Simulation summary

| Crystal | Symmetry | System | Theory | Remark | Result | expt. |
|---|---|---|---|---|---|---|
| TiZrSnSe6 | P312, No. 149 | - | TM | - | theoretical band gap 0.00 eV | - |
| CrInTe4 | P2/m, No. 10 | -4.5% [010] uniaxial strain, lateral dimensions fixed | HSE06 | - | theoretical band gap 0.00 eV | - |
| Cs2TlCl5 | I4mm, No. 107 | uniaxial [110] strain of -1.5% | PET-OMat-S (machine-learned potential) | - | volume 39.6 Å^3/atom | unstrained Cs2TlCl5 (Pnma): volume 32.49 Å³/atom (diffraction) |
| SrAu3 | R-3m | - | HSE12s | - | volume 24.6 Å^3/atom | - |
| Ca2GaTaO6 | I4/m, No. 87 | - | WC | doubtful | directionally averaged hole effective mass (harmonic mean) 2.280 m0 | - |
| Hf4SnS7Se3 | P3m1 | - | PET-OMAD-S+D3(BJ) (machine-learned potential) | - | elastic constant C44 18.57 GPa; Poisson's ratio ν_H in the Hill approximation 0.222 | - |
| Ge2C3 | C2/m, No. 12 | - | PBEsol | - | median of the optical transition energies 5.084 eV | - |
| MgSr | Pm-3m, No. 221 | - | GW (G₀W₀@PBE) | - | DOS within ~0.2 eV of E_F 0.962 states/eV per atom; mean Fermi velocity ⟨v_F⟩ 4.806 10⁵ m/s | - |